[GGA-PBE] Cd2SSe [P3m1], -4.5% biaxial strain in the (0001) plane, other dimensions held: calculated direct band gap = 0.697 eV
[GW (G₀W₀@PBE)] MgO2Zn [Pmn21, #31], at 10 GPa: calculated direct band gap = 3.839 eV; vs experiment: MgO2Zn (alloy, P63mc): band gap 4.5 eV (film)
[LDA] ZrO2 [P42/nmc]: calculated direct band gap = 4.056 eV; vs experiment: ZrO2 (tetragonal, P42/nmc): smallest direct gap 5.87 eV (film, nanostructure, 5 nm layers in Al2O3 nanolaminate, Al2O3 absorption subtracted, optical transmission and reflection)
[RPBE] O2SSc2 [I4/mmm, #139], on the lattice of Sc2O2Se: calculated direct band gap = 2.179 eV
[GGA-PBE] Cu2O [Cmcm, #63]: calculated direct band gap = 0.865 eV; vs experiment: Cu2O (cuprite, Pn-3m): band gap 2.17 eV
[LDA] S5Se3Sn4 [Cm, #8], +3% uniaxial strain along [010], other dimensions held: calculated direct band gap = 0.576 eV; vs experiment: unstrained SnS1.25Se0.75 (alloy, P-3m1): optical gap 1.71 eV (300 K, piezoreflectance)
[GGA-PBEsol] dolomite-type B2CaO6Sn, at 6 GPa: calculated direct band gap = 4.552 eV
[PBE0@PBE] O6PbSn2Zn [Cm, #8]: calculated direct band gap = 4.063 eV
[LAK] BrPZn2 [P3m1, #156]: calculated direct band gap = 0.433 eV
[r²SCAN] BiGaO3 [C2/m, #12]: calculated direct band gap = 2.120 eV
[HSE06] wurtzite AlN, -1.5% uniaxial strain along [11-20]: calculated direct band gap = 5.670 eV; vs experiment: unstrained AlN (2H, P63mc): band gap 6.2 eV (300 K)
[r2SCAN+D3(BJ)] Sn2O3H2 [R-3] (remark: doubtful: the cells may differ in a second way, such as a distortion that only some of them made, so their differences needn't come from the stated change): calculated direct band gap = 1.743 eV
[GGA-PBEsol] InGaAl2N4 [Pm], +0.75% biaxial strain in the (010) plane: calculated direct band gap = 1.522 eV
[HSE06] B1 PbTe: calculated direct band gap = 1.093 eV; vs experiment: smallest direct gap 0.32 eV (rocksalt, 300 K, direct)
[HSE06@PBE] S4Se4Sn3Zr, atomically thin sheet: calculated direct band gap = 1.524 eV
[GGA-PBE] Hf3ZrS8 [C2/m]: calculated direct band gap = 0.799 eV
[GGA-PBEsol] CdTe2Zn [P3m1, #156], +3% biaxial strain in the (0001) plane, other dimensions held: calculated direct band gap = 0.628 eV
[HSE06+D3(BJ)-ATM] KBiTi2O6 [Fm-3m], at 8 GPa: calculated direct band gap = 3.438 eV; vs experiment: K0.5Bi0.5TiO3 (alloy, P4mm) at ambient pressure: optical gap 3.01 eV (ceramic, direct, (αhν)^2 plot, UV-visible Tauc plot)
[PBE0@PBE] HgTe8Zn7 [Pm, #6]: calculated direct band gap = 2.358 eV
[r²SCAN] BeGeP4SnZn [I-4, #82], +1.5% shear strain between [001] and [110]: calculated direct band gap = 1.451 eV
[HSEsol] GeO8SnTi2 [P3, #143], at 6 GPa: calculated direct band gap = 5.448 eV
[HSE06@PBE] HfLi8O6 [R-3, #148], +1.2% biaxial strain in the (0001) plane: calculated direct band gap = 7.252 eV
[HSE06] GeSi [P3m1, #156]: calculated direct band gap = 1.036 eV
[GGA-PBE] anatase (O2Ti): calculated direct band gap = 2.461 eV; vs experiment: smallest direct gap 3.5 eV (anatase)